{"compound": "HfSSe", "space_group": "No. 10", "system": "uniaxial [001] strain of +1%, laterally clamped", "method": "HSE06@PBE", "calculated minimum direct energy gap [eV]": 1.490}
{"compound": "CaAl2HfO6", "space_group": "I-42m", "method": "HSE06@PBE", "calculated minimum direct energy gap [eV]": 4.990}
{"compound": "MoS2 (molybdenum disulfide)", "system": "free-standing 2D crystal", "method": "HSE06@PBE", "calculated minimum direct energy gap [eV]": 2.178}
{"compound": "K3Na3Cu6As4", "space_group": "Cm", "method": "PBE", "calculated minimum direct energy gap [eV]": 0.756}
{"compound": "α-sodium aluminate", "method": "GW (G0W0@PBEsol)", "calculated minimum direct energy gap [eV]": 7.366}
{"compound": "RbAlO2", "space_group": "Fd-3m", "method": "GW (G0W0@PBE)", "calculated minimum direct energy gap [eV]": 5.745}
{"compound": "zinc-blende GaAs", "space_group": "F-43m", "system": "-1% biaxial strain in the (001) plane", "method": "PBE0@PBE", "calculated minimum direct energy gap [eV]": 1.491, "observed": "unstrained GaAs (sphalerite, F-43m): band gap 1.42 eV (298 K)"}
{"compound": "AgInW2O8", "space_group": "P2/c", "system": "-2.4% biaxial strain in the (001) plane", "method": "PBEsol", "calculated minimum direct energy gap [eV]": 1.791, "observed": "AgInW2O8 (P2/c): band gap 3.12 eV (nanostructure, UV-vis diffuse reflectance)"}
{"compound": "InGaPAs", "space_group": "No. 115", "system": "(110) biaxial strain, ε = -3.6%", "method": "HSE06@PBE", "calculated minimum direct energy gap [eV]": 0.979}
{"compound": "In2SeS", "space_group": "No. 156", "system": "under 1.5 GPa pressure", "method": "PBE0@PBE", "calculated minimum direct energy gap [eV]": 1.883}
{"compound": "GaN (gallium nitride)", "space_group": "No. 186", "system": "lattice fixed to that of NbN", "method": "PBEsol", "calculated minimum direct energy gap [eV]": 0.573, "observed": "unstrained GaN (wurtzite, P63mc): band gap 3.44 eV (300 K)"}
{"compound": "zinc blende SiGe", "space_group": "No. 216", "system": "+1.6% biaxial (001) strain at constant perpendicular cell length", "method": "GFN1-xTB (tight binding)", "calculated minimum direct energy gap [eV]": 1.799}
{"compound": "cubic perovskite CsHgF3", "space_group": "Pm-3m", "method": "GW (G0W0@PBEsol)", "calculated minimum direct energy gap [eV]": 4.862}
{"compound": "CaV2O6", "space_group": "C2/m", "system": "+1% uniaxial strain along [001]", "method": "HSE06", "calculated minimum direct energy gap [eV]": 4.541}
{"compound": "GeSi9", "space_group": "No. 160", "system": "(0001) biaxial strain, ε = -2.25%", "method": "MS2", "calculated minimum direct energy gap [eV]": 2.019}
{"compound": "CdScInO4", "space_group": "No. 160", "system": "+3% strain applied along the [0001] axis", "method": "PBE0", "calculated minimum direct energy gap [eV]": 3.155}